| compound | symmetry | system | theory | remark | result | measured |
|---|---|---|---|---|---|---|
| Rh$_{2}$CoCu$_{3}$O$_{6}$ | P$\bar{3}$m1 | temperature: 300 | Boltzmann equation in r2SCAN+U | - | isotropically averaged lattice contribution to the thermal conductivity at 300 K (DFT+U, r2SCAN functional) 59.6 W m-1 K-1; smallest principal value of the lattice thermal conductivity tensor at 300 K from the Boltzmann transport equation with r²SCAN+U 47.75 W m-1 K-1; ratio of maximum to minimum directional lattice thermal conductivity at 300 K from the Boltzmann transport equation with r2SCAN+U 1.37; average phonon linewidth-to-frequency ratio at 300 K from the Boltzmann transport equation with r2SCAN+U 0.96 %; off-diagonal share of the phonon thermal conductivity at 300 K in an r2SCAN+U BTE calculation 0.37 % | - |
| InMnAsO$_{6}$ | P312 | temperature: 300 | Boltzmann equation in r2SCAN+U | without scattering by spins | isotropically averaged lattice contribution to the thermal conductivity at 300 K (DFT+U, r2SCAN functional) 20.4 W m-1 K-1; smallest principal value of the lattice thermal conductivity tensor at 300 K from the Boltzmann transport equation with r²SCAN+U 17.47 W m-1 K-1; ratio of maximum to minimum directional lattice thermal conductivity at 300 K from the Boltzmann transport equation with r2SCAN+U 1.25 | - |
| 2H-copper(I) chromite | - | temperature: 300 | Boltzmann equation in r2SCAN+U | without scattering by spins | isotropically averaged lattice contribution to the thermal conductivity at 300 K (DFT+U, r2SCAN functional) 67.5 W m-1 K-1; smallest principal value of the lattice thermal conductivity tensor at 300 K from the Boltzmann transport equation with r²SCAN+U 62.06 W m-1 K-1; ratio of maximum to minimum directional lattice thermal conductivity at 300 K from the Boltzmann transport equation with r2SCAN+U 1.26 | CuCrO2 (R-3m): thermal conductivity = 5.5 W/(m K) (polycrystal, 300 K) |
| Ta$_{2}$Mn$_{3}$O$_{8}$ | C2/c | temperature: 300 | Boltzmann equation in r2SCAN+U | without scattering by spins | isotropically averaged lattice contribution to the thermal conductivity at 300 K (DFT+U, r2SCAN functional) 3.11 W m-1 K-1; smallest principal value of the lattice thermal conductivity tensor at 300 K from the Boltzmann transport equation with r²SCAN+U 2.54 W m-1 K-1; ratio of maximum to minimum directional lattice thermal conductivity at 300 K from the Boltzmann transport equation with r2SCAN+U 1.60 | - |
| VMg$_{4}$O$_{5}$ | I4/m | temperature: 300 | Boltzmann equation in r2SCAN+U | without scattering by spins | isotropically averaged lattice contribution to the thermal conductivity at 300 K (DFT+U, r2SCAN functional) 33.3 W m-1 K-1; smallest principal value of the lattice thermal conductivity tensor at 300 K from the Boltzmann transport equation with r²SCAN+U 32.99 W m-1 K-1; ratio of maximum to minimum directional lattice thermal conductivity at 300 K from the Boltzmann transport equation with r2SCAN+U 1.03 | - |
| CuNiO2 | C2/m | temperature: 300 | Boltzmann equation in r2SCAN+U | without scattering by spins | isotropically averaged lattice contribution to the thermal conductivity at 300 K (DFT+U, r2SCAN functional) 29.6 W m-1 K-1; smallest principal value of the lattice thermal conductivity tensor at 300 K from the Boltzmann transport equation with r²SCAN+U 22.49 W m-1 K-1; ratio of maximum to minimum directional lattice thermal conductivity at 300 K from the Boltzmann transport equation with r2SCAN+U 1.52 | - |
| Ni2TaBO6 | Pnma | temperature: 300 | Boltzmann equation in r2SCAN+U | without scattering by spins | isotropically averaged lattice contribution to the thermal conductivity at 300 K (DFT+U, r2SCAN functional) 8.72 W m-1 K-1; smallest principal value of the lattice thermal conductivity tensor at 300 K from the Boltzmann transport equation with r²SCAN+U 7.87 W m-1 K-1; ratio of maximum to minimum directional lattice thermal conductivity at 300 K from the Boltzmann transport equation with r2SCAN+U 1.23 | - |
| CrGeMoO$_{6}$ | P4$_{2}$nm | temperature: 300 | Boltzmann equation in r2SCAN+U | without scattering by spins | isotropically averaged lattice contribution to the thermal conductivity at 300 K (DFT+U, r2SCAN functional) 24.9 W m-1 K-1; smallest principal value of the lattice thermal conductivity tensor at 300 K from the Boltzmann transport equation with r²SCAN+U 24.41 W m-1 K-1; ratio of maximum to minimum directional lattice thermal conductivity at 300 K from the Boltzmann transport equation with r2SCAN+U 1.05 | - |
| V$_{2}$SiO$_{4}$ | Fd$\bar{3}$m | temperature: 300 | Boltzmann equation in r2SCAN+U | without scattering by spins | isotropically averaged lattice contribution to the thermal conductivity at 300 K (DFT+U, r2SCAN functional) 36.0 W m-1 K-1; smallest principal value of the lattice thermal conductivity tensor at 300 K from the Boltzmann transport equation with r²SCAN+U 35.58 W m-1 K-1; ratio of maximum to minimum directional lattice thermal conductivity at 300 K from the Boltzmann transport equation with r2SCAN+U 1.00 | - |
| spinel magnesium cobaltite | - | temperature: 300 | Boltzmann equation in r2SCAN+U | - | isotropically averaged lattice contribution to the thermal conductivity at 300 K (DFT+U, r2SCAN functional) 68.6 W m-1 K-1; smallest principal value of the lattice thermal conductivity tensor at 300 K from the Boltzmann transport equation with r²SCAN+U 68.60 W m-1 K-1; ratio of maximum to minimum directional lattice thermal conductivity at 300 K from the Boltzmann transport equation with r2SCAN+U 1.00; average phonon linewidth-to-frequency ratio at 300 K from the Boltzmann transport equation with r2SCAN+U 0.38 %; off-diagonal share of the phonon thermal conductivity at 300 K in an r2SCAN+U BTE calculation 1.60 % | - |
| Cu2Ta4O11 | C2/c | temperature: 300 | Boltzmann equation in r2SCAN+U | - | isotropically averaged lattice contribution to the thermal conductivity at 300 K (DFT+U, r2SCAN functional) 2.14 W m-1 K-1; smallest principal value of the lattice thermal conductivity tensor at 300 K from the Boltzmann transport equation with r²SCAN+U 1.64 W m-1 K-1; ratio of maximum to minimum directional lattice thermal conductivity at 300 K from the Boltzmann transport equation with r2SCAN+U 1.79; r2SCAN+U average phonon linewidth-to-frequency ratio at 300 K 3.5 %; off-diagonal share of the phonon thermal conductivity at 300 K in an r2SCAN+U BTE calculation 30.56 % | - |
| PdCuO$_{2}$ | I4$_{1}$22 | temperature: 300 | Boltzmann equation in r2SCAN+U | without scattering by spins | isotropically averaged lattice contribution to the thermal conductivity at 300 K (DFT+U, r2SCAN functional) 60.7 W m-1 K-1; smallest principal value of the lattice thermal conductivity tensor at 300 K from the Boltzmann transport equation with r²SCAN+U 58.29 W m-1 K-1; ratio of maximum to minimum directional lattice thermal conductivity at 300 K from the Boltzmann transport equation with r2SCAN+U 1.06 | - |
| VCo$_{2}$O$_{4}$ | P4$_{1}$ | temperature: 300 | Boltzmann equation in r2SCAN+U | without scattering by spins | isotropically averaged lattice contribution to the thermal conductivity at 300 K (DFT+U, r2SCAN functional) 10.98 W m-1 K-1; smallest principal value of the lattice thermal conductivity tensor at 300 K from the Boltzmann transport equation with r²SCAN+U 10.75 W m-1 K-1; ratio of maximum to minimum directional lattice thermal conductivity at 300 K from the Boltzmann transport equation with r2SCAN+U 1.06 | - |
| monoclinic CuO | C2/c | temperature: 300 | Boltzmann equation in r2SCAN+U | without scattering by spins | isotropically averaged lattice contribution to the thermal conductivity at 300 K (DFT+U, r2SCAN functional) 53.7 W m-1 K-1; smallest principal value of the lattice thermal conductivity tensor at 300 K from the Boltzmann transport equation with r²SCAN+U 34.43 W m-1 K-1; ratio of maximum to minimum directional lattice thermal conductivity at 300 K from the Boltzmann transport equation with r2SCAN+U 2.00 | thermal conductivity = 13.5 W/(m K) (298 K) |
| WCuCa$_{2}$O$_{6}$ | P$\bar{1}$ | temperature: 300 | Boltzmann equation in r2SCAN+U | without scattering by spins | isotropically averaged lattice contribution to the thermal conductivity at 300 K (DFT+U, r2SCAN functional) 3.45 W m-1 K-1; smallest principal value of the lattice thermal conductivity tensor at 300 K from the Boltzmann transport equation with r²SCAN+U 2.38 W m-1 K-1; ratio of maximum to minimum directional lattice thermal conductivity at 300 K from the Boltzmann transport equation with r2SCAN+U 1.71 | - |
| NiMgO$_{2}$ | R$\bar{3}$m | temperature: 300 | Boltzmann equation in r2SCAN+U | without scattering by spins | isotropically averaged lattice contribution to the thermal conductivity at 300 K (DFT+U, r2SCAN functional) 25.8 W m-1 K-1; smallest principal value of the lattice thermal conductivity tensor at 300 K from the Boltzmann transport equation with r²SCAN+U 22.67 W m-1 K-1; ratio of maximum to minimum directional lattice thermal conductivity at 300 K from the Boltzmann transport equation with r2SCAN+U 1.21 | - |